Computed values

When intermetallic SmZn₁₂ (space group I4/mmm) is calculated with DFT-r2SCAN, the bulk modulus is 94 GPa. When intermetallic CaY₄In₅ (space group P4/mmm) is calculated with DFT-r2SCAN, the bulk modulus is 55 GPa. We ran r2SCAN+rVV10 on the cesium neodymium sulfide CsNdS₂ (space group P6₃/mmc) and found that its bulk modulus is 44 GPa. We ran DFT-r2SCAN on intermetallic FeIr₂Pt (space group I4̄m2) and found that its bulk modulus is 289 GPa. When ScZr2Ni2 (space group P4/mbm) is calculated with DFT-r2SCAN, the bulk modulus is 121 GPa. When orthorhombic Ag₂CrO₄ is calculated with DFT-r2SCAN, the bulk modulus is 66 GPa. As measured, it has a bulk modulus of 52 GPa (powder, 295 K, X-ray diffraction in a diamond-anvil cell to 3.5 GPa). We ran DFT-r2SCAN on intermetallic TbRuGa₃ (space group Pm3̄m) and found that its bulk modulus is 122 GPa. When the lutetium tin oxide Lu₅Sn₃O (space group I4/mcm) is calculated with DFT-r2SCAN, the bulk modulus is 75 GPa.